crystal	symmetry	theory	atomic volume [Å³/atom]	lab value
ordered Rb2AgP0.5As0.5	Amm2	MACE-MPA-0 (machine-learned potential)	33.0	-
Hf4NiPd7Sn4	P-43m	PET-OMat-S (machine-learned potential)	17.7	-
CuNbO3	P-1	r²SCAN+D3(BJ)-ATM	12.1	CuNbO3 (C2/m): volume 13.54 Å³/atom (diffraction)
anatase titanium dioxide	-	PBEsol	11.3	volume 11.36 Å³/atom (diffraction)